We ran WC on tetragonal indium aluminum phosphide (InAlP2) in P-4m2 and found that its calculated direct gap Eg,dir is 1.639 eV. When Al0.5In0.5P (alloy, F-43m) is measured, the smallest direct gap is 2.69 eV (film, 5 K).
We ran LDA (VWN) on InAlSb2 in P3m1 and found that its calculated direct gap Eg,dir is 0.259 eV.